DFT results

- BaSrZn2SiGe [P3m1]: PBEsol mean atomic volume 24.8 Å^3/atom
- Ga3NPAs [P3m1], pressure: 5 GPa: rev-vdW-DF2 mean atomic volume 17.4 Å^3/atom
- Rb3AgI2 [Immm]: PET-MAD-S 1.6 (machine-learned potential) mean atomic volume 49.6 Å^3/atom
- Zr2AuAg [I4/mmm]: LDA mean atomic volume 18.3 Å^3/atom
- Al2B3N5 [R3m], pressure: 20 GPa: r2SCAN mean atomic volume 7.2 Å^3/atom
- Heusler TiFe2Sn [Fm-3m]: vdW-DF3-opt2 mean atomic volume 13.5 Å^3/atom; vs experimental value: volume 13.96 Å³/atom (diffraction)
- BaTeSe2 [P4mm]: WC mean atomic volume 30.8 Å^3/atom
- ordered GeS0.5Te0.5 [Cm], -1% (001) biaxial strain: r2SCAN (remark: doubtful: it relaxed to a cell whose proportions differ from the given one's by over 8%) mean atomic volume 24.7 Å^3/atom
- SnPb5Si2 [I-4]: HSE12s mean atomic volume 34.3 Å^3/atom
- B2 PdIn, uniaxially strained by +1.6% along [110]: HSE06 mean atomic volume 17.6 Å^3/atom
- FeNiCu2 [P4mm]: HSE06 mean atomic volume 12.0 Å^3/atom
- AgCuCdSnS4 [I-4]: HSE06 mean atomic volume 23.1 Å^3/atom